AM05 run on tetragonal HfPdCuSi2 (I-4m2) finished: V/N = 15 Å^3/atom
optB88-vdW run on LuAsO4 (I41/a) finished: V/N = 11 Å^3/atom; vs expt.: LuAsO4 (I41/amd): volume = 12.53 Å³/atom (diffraction)
HSE run on monoclinic Cu2SiS3 finished: V/N = 18 Å^3/atom
r²SCAN run on rhombohedral Ga5P4Bi (R3m) finished: V/N = 22 Å^3/atom